Rh₃Cu₃Al₂ (R3̄m) (under 2 GPa pressure) was studied in DFT-PBE, where its relative volume change equals -1.379 %.

Within rSCAN, ReO3-type WO₃ (-1% equibiaxial strain in (001)) is found to have an atomic volume of 13.5 Å³/atom. Measurements on unstrained WO3 (P21/c) find a volume of 13.22 Å³/atom (diffraction).